formula  symmetry  case  theory  remark  cell volume per atom [Å³ per atom]  experimental value
RuNiGeSi  P2_1, no. 4  uniaxial [010] strain of -1%  DFT-PBEsol  -  13  -
YSc2In2N5  R-3m, no. 166  under biaxial strain of -1.5% in the (0001) plane  DFT-PBE  -  12  -
NiFe  R-3m  -0.8% biaxial strain in the (0001) plane  EAM (force field)  -  10  unstrained NiFe (P4/mmm): volume 11.49 Å³/atom (diffraction)
WGa2  P6_3/mmc, no. 194  -  DFT-PBEsol  -  17  -
rubidium hexafluoroarsenate(V) (RbAsF6)  R-3, no. 148  at 12 gigapascals  DFT-PBE  -  13  -
Mn7PtPd6  P4/mmm  -  DFT-PBEsol  -  14  -
GeHfCSn  P3m1, no. 156  -  PET-OMat-S (machine-learned potential)  -  21  -
Fe6NiPt  P4/mmm, no. 123  -  PET-OMat-S (machine-learned potential)  doubtful: it relaxed to a cell whose proportions differ from the given one's by over 8%  12  -
RbCdF3  Pm-3m  -  DFT-r2SCAN  -  17  -
Pb2Sn4SSe5  Cm  -1.5% uniaxial strain along [001]  DFT-r2SCAN  doubtful: the cell's symmetry or starting geometry may have kept it from a lower structure  28  -
GaAl  Cmmm  -  DFT (LDA)  -  17  -
ordered Hf0.5Zr0.5  Pm-3m, no. 221  -  DFT (LDA)  -  21  -
Ge2SbAlTe5  P3m1, no. 156  -  DFT (LDA)  -  27  -
RuNiGe4  R-3m, no. 166  -  MACE-MPA-0 (machine-learned potential)  -  17  -
Nb4Zn3Al6Si3  Pmm2, no. 25  under biaxial strain of -1% in the (010) plane  MACE-MPA-0 (machine-learned potential)  -  15  -
ordered Zn0.5Cd0.5O  P4/mmm, no. 123  under biaxial strain of +2.4% in the (100) plane  DFT-r2SCAN  -  12  -
WMoS2Se2  Cm, no. 8  uniaxial [001] strain of +3.6%  PBE+D3(BJ)  -  19  -
Pb2CGe  P-4m2, no. 115  -  DFT-PBE  -  26  -
ordered Hf0.5Zr0.5N  P4/mmm, no. 123  uniaxial [110] strain of -1.5%  DFT-PBE  -  12  -
CsMnTiF7  Cmcm, no. 63  -  PBE+U  -  15  -
AlP  P63/mmc  -  GFN1-xTB (tight binding)  -  21  -
HfZrTi2Ge4Si4  C2, no. 5  uniaxial [100] strain of -2.4%  DFT-PBEsol  -  16  -
SnSSe  R3m  +0.8% uniaxial strain along [1-100]  DFT-PBE  -  27  -
ordered MoS0.25Se1.75  Cm, no. 8  at 4 gigapascals  GFN1-xTB (tight binding)  -  19  -
AlBN2  R3m, no. 160  under biaxial strain of +0.5% in the (0001) plane  DFT (LDA)  -  8  -
Ni5TlF12  Cmmm, no. 65  -  PBE+U  -  13  -
ZrSi5N8  Pm, no. 6  under biaxial strain of -1.6% in the (100) plane  DFT-PBE  -  11  -
lithium nickel dioxide (LiNiO2)  P4/mmm, no. 123  -  DFT-PBEsol  -  8  -
elemental tin (Sn)  Pm-3m, no. 221  -  GFN1-xTB (tight binding)  -  24  Sn (I41/amd): volume 27.06 Å³/atom (298 K, diffraction)
Ga2AlPAs2  Pm, no. 6  under biaxial strain of +1% in the (001) plane  DFT-PBEsol  -  22  -
beta-mercury(II) sulfide  F-43m, no. 216  -  DFT (LDA)  -  25  volume 25.05 Å³/atom (diffraction)
PdPtCo2O4  C2/m, no. 12  under biaxial strain of -3% in the (100) plane  DFT-PBEsol  -  10  -